We ran DFT-PBEsol on AlB2PAs2 (#44) and found that its computed band gap is 0.5 eV.

When wurtzite aluminium antimonide is calculated with HISS, the computed band gap is 1.9 eV. Experiment gives AlSb (F-43m) a band gap of 1.62 eV (300 K).

When Na2RbP (#166) is calculated with DFT-HSE06, the computed band gap is 0.7 eV.

We ran PBEsol0 on ZnSe (R3m) and found that its computed band gap is 3.0 eV. As measured, ZnSe (zincblende, F-43m) has a band gap of 2.7 eV (298 K).

We ran DFT (LDA) on Hf2CrN (Immm) (on the lattice of Hf2TiN) and found that its computed band gap is 0.0 eV.

We ran HISS on Ca4MgTe5 (Immm) and found that its computed band gap is 2.7 eV.

We ran sX-LDA on CuAg2Si (#123) and found that its computed band gap is 0.0 eV.

We ran DFT (LDA) on boron monoselenide (#166) (+0.8% (0001) biaxial strain) and found that its computed band gap is 1.5 eV.

We ran optB86b-vdW on NiCoIrTa (#119) and found that its computed band gap is 0.0 eV.

When blue gold (In2Au) (uniaxial [111] strain of +1.6%) is calculated with HISS, the computed band gap is 0.0 eV. In experiments on unstrained In2Au (Fm-3m), the band gap is 0 eV (a metal, no gap).

When Zr2Ag4Se3S3 (#8) is calculated with DFT-HSE06, the computed band gap is 1.5 eV.

We ran HISS+SOC on B5N3AsP (#38) and found that its computed band gap is 0.0 eV.

When ordered Mo0.5W1.5Ta (#10) is calculated with DFT-HSE06, the computed band gap is 0.0 eV.

When anatase-type ZrO2 (I41/amd) (at 4 GPa) is calculated with DD-RSH-CAM, the computed band gap is 7.0 eV. When ZrO2 (monoclinic, P21/c) at ambient pressure is measured, the band gap is 5.83 eV (direct).

We ran B3LYP on Cu2ZnTiS2Se2 (Fmm2) and found that its computed band gap is 1.7 eV.

We ran DD-RSH-CAM on AgCuB2S2Se2 (#5) and found that its computed band gap is 2.9 eV.